DFT results

We ran r2SCAN+rVV10 on cesium lithium zinc telluride (CsLiZnTe2) [I-4m2] and found that its electron DOS effective mass is 0.23 m_0, its effective density of states for electrons at T = 300 K is 2.7e+18 cm⁻³, its energy offset of the second conduction band from the first is 0.91 eV, its valence-band hole effective mass is 0.87 m_0, its valence-band density-of-states effective mass is 2.4 m_0 and its effective density of states at the valence band edge at 300 K is 9.2e+19 cm⁻³.

We ran r2SCAN+rVV10 on C2F4I2 [P2_1/c] and found that its calculated band gap is 3.21 eV.

When SSe2 [C2] is calculated with r2SCAN+rVV10, the hole effective mass at 15° from the c axis is 0.32 m_0, the hole effective mass m_h* at 15° from the (100) normal is 0.73 m_0 and the hole effective mass along b is 0.95 m_0.

We ran DFT-r2SCAN on intermetallic Y2Pt3Zn [Fmmm] and found that its imaginary part of the dielectric constant due to interband transitions at 0.5 eV is 76, its imaginary part of the dielectric constant due to interband transitions at 0.75 eV is 38, its imaginary part of the dielectric constant due to interband transitions at 1 eV is 23, its imaginary part of the dielectric constant due to interband transitions at 1.25 eV is 17, its imaginary part of the dielectric constant due to interband transitions at 1.5 eV is 17 and its imaginary part of the dielectric constant due to interband transitions at 2 eV is 15.

When lithium strontium tantalum oxide (Li6Sr3Ta2O11) [Pmma] is calculated with DFT-r2SCAN, the m_h* (∥ a) is 1.3 m_0 and the hole effective mass along c is 4.8 m_0.

When intermetallic CuGa4Al [I4/mcm] is calculated with DFT-r2SCAN, the density of states at the Fermi level is 0.30 per eV per atom.

When B1 CTi is calculated with DFT-r2SCAN, the R at λ = 450 nm is 46 %, the R at λ = 550 nm is 46 %, the R at λ = 633 nm is 48 % and the R at λ = 650 nm is 48 %.

When intermetallic La2RhIrGa [P4/nmm] is calculated with DFT-r2SCAN, the mean ε2 over 800–2500 nm (interband only, no Drude term) is 28.

We ran DFT-r2SCAN on intermetallic BaAg3Ga2 [P6/mmm] and found that its plasma frequency is 5.08 eV, its root-mean-square Fermi velocity is 5.79 ×10⁵ m/s, its ρ·λ is 12.9 ×10⁻¹⁶ Ω m², its smallest principal plasma frequency is 4.16 eV, its maximum Drude plasma frequency is 6.54 eV and its ρλ product along the best axis is 8.98 ×10⁻¹⁶ Ω m².

In experiments on O4PbSe (P21/c), the volume is 14.95 Å³/atom (diffraction). We ran DFT-r2SCAN on O4PbSe [P2_1/c] and found that its atomic volume is 15.1 Å³/atom.

When nickel zinc boride (Ni6Zn2B) [Fm-3m] is calculated with DFT-r2SCAN, the atomic volume is 10.7 Å³/atom.

We ran DFT-r2SCAN on intermetallic Ba5Rh2Zn5 [C2/m] and found that its ρλ along the worst axis is 47.2 ×10⁻¹⁶ Ω m².

We ran DFT-r2SCAN on Na2FeIO6 [P21/c] and found that its principal EFG component V_zz at the Na site is -0.71 ×10²¹ V/m², its η of the EFG at Na is 0.70, its Na quadrupolar coupling constant C_Q (absolute value) is 1.79 MHz, its max. NQR freq. (Na) is 0.965 MHz, its principal EFG component V_zz at the Fe site is 0.46 ×10²¹ V/m² and its η of the EFG at Fe is 0.86.

We ran DFT-r2SCAN on LaRh3BAs [Cmcm] and found that its Fermi-level DOS projected onto La 5d orbitals (per eV per La atom) is 0.35, its Fermi-level DOS projected onto La 4f orbitals (per eV per La atom) is 0.050, its Fermi-level DOS projected onto Rh 4d orbitals (per eV per Rh atom) is 0.40, its Fermi-level DOS projected onto B 2p orbitals (per eV per B atom) is 0.094, its Fermi-level DOS projected onto As 4s orbitals (per eV per As atom) is 0.012 and its Fermi-level DOS projected onto As 4p orbitals (per eV per As atom) is 0.36.

We ran DFT-r2SCAN on intermetallic Mg3Hf2Ni2 [Cmmm] and found that its mean Bader atomic volume of magnesium is 18.1 Å3, its mean Bader atomic volume of hafnium is 17.6 Å3 and its mean Bader atomic volume of nickel is 21.1 Å3.

When half-Heusler BiCePd is calculated with r2SCAN+rVV10, the electron occupation of the 6s subshell per bismuth atom is 1.6, the normalized first moment of the occupied Bi 6s projected density of states about the VBM is -10.96 eV, the electron occupation of the 6p subshell per bismuth atom is 3.6 and the normalized first moment of the occupied Bi 6p projected density of states about the VBM is -2.45 eV.